Cs3GaF6 (Fm-3m): theory against experiment

Volume: calculated: DFT (r2SCAN) 20.74 Å³/atom; DFT-PBE 21.88 Å³/atom; r²SCAN+rVV10 20.22 Å³/atom | expt.: 21.08 Å³/atom (diffraction)